DFT results

With PET-OMat-S (machine-learned potential), we obtain for ZnAu (Pm-3m) (constrained to the CuZn lattice) (remark: without LO-TO splitting) a highest phonon wavenumber at q = 0 (without LO–TO splitting) of 232 cm-1.

With GGA-PBEsol, we obtain for Au2S (Pn-3m) (remark: without LO-TO splitting) a highest phonon wavenumber at q = 0 (without LO–TO splitting) of 410 cm-1.

With GGA-PBEsol, we obtain for half-Heusler NiTiSi (at a pressure of 10 GPa) (remark: without LO-TO splitting) a highest phonon wavenumber at q = 0 (without LO–TO splitting) of 375 cm-1.

Calculations on TiCoIr2 (P4mm) with GGA-PBEsol (remark: without LO-TO splitting) yield a highest phonon wavenumber at q = 0 (without LO–TO splitting) of 277 cm-1.

With GGA-PBEsol, we obtain for clausthalite (PbSe) (remark: without LO-TO splitting) a highest phonon wavenumber at q = 0 (without LO–TO splitting) of 49 cm-1. Experiment gives PbSe (Fm-3m) a zone-centre TO phonon of 5.5 meV (rock-salt).

Calculations on Al3SbAs2 (I-4m2) with PET-OMAD-S (machine-learned potential) (remark: without LO-TO splitting) yield a highest phonon wavenumber at q = 0 (without LO–TO splitting) of 359 cm-1.

Calculations on Rh2LaSi2 (I4/mmm) with PET-OMAD-S (machine-learned potential) (remark: without LO-TO splitting) yield a highest phonon wavenumber at q = 0 (without LO–TO splitting) of 351 cm-1.

Calculations on γ''-NbNi3 (I4/mmm) with GGA-PBEsol (remark: without LO-TO splitting) yield a highest phonon wavenumber at q = 0 (without LO–TO splitting) of 245 cm-1.

Calculations on CuCdP (P6_3/mmc) with PET-OMat-S (machine-learned potential) (remark: without LO-TO splitting) yield a highest phonon wavenumber at q = 0 (without LO–TO splitting) of 287 cm-1.

Calculations on 2H-CuScO2 (P63/mmc) with GGA-PBEsol (remark: without LO-TO splitting) yield a highest phonon wavenumber at q = 0 (without LO–TO splitting) of 745 cm-1.

With PET-OMat-S+D3(BJ) (machine-learned potential), we obtain for ZnSe (ε_biax = +2% in the (111) plane) (remark: without LO-TO splitting) a highest phonon wavenumber at q = 0 (without LO–TO splitting) of 204 cm-1. In the lab, unstrained ZnSe (zinc blende, F-43m) shows a highest zone-centre phonon of 205 cm⁻¹ (powder, 300 K, Raman scattering).

With GGA-PBEsol, we obtain for macedonite (TiPbO3) (remark: without LO-TO splitting) a highest phonon wavenumber at q = 0 (without LO–TO splitting) of 678 cm-1. Experiment gives it a highest zone-centre phonon of 626.8 cm⁻¹ (tetragonal perovskite, ceramic, 300 K, unpolarised Raman).

Calculations on Mg2SrN2 (P-3m1) (uniaxially strained by +0.8% along [11-20]) with GGA-PBEsol (remark: without LO-TO splitting) yield a highest phonon wavenumber at q = 0 (without LO–TO splitting) of 486 cm-1.

Calculations on beta1-AlCu3 (ε_biax = +0.8% in the (001) plane) with GGA-PBEsol (remark: without LO-TO splitting) yield a highest phonon wavenumber at q = 0 (without LO–TO splitting) of 298 cm-1.

With GGA-PBEsol, we obtain for α′-InAg3 (remark: without LO-TO splitting) a highest phonon wavenumber at q = 0 (without LO–TO splitting) of 158 cm-1.

With MEAM (force field), we obtain for L1₁-ordered CuPt (ε_biax = +1% in the (0001) plane) (remark: without LO-TO splitting) a highest phonon wavenumber at q = 0 (without LO–TO splitting) of 173 cm-1.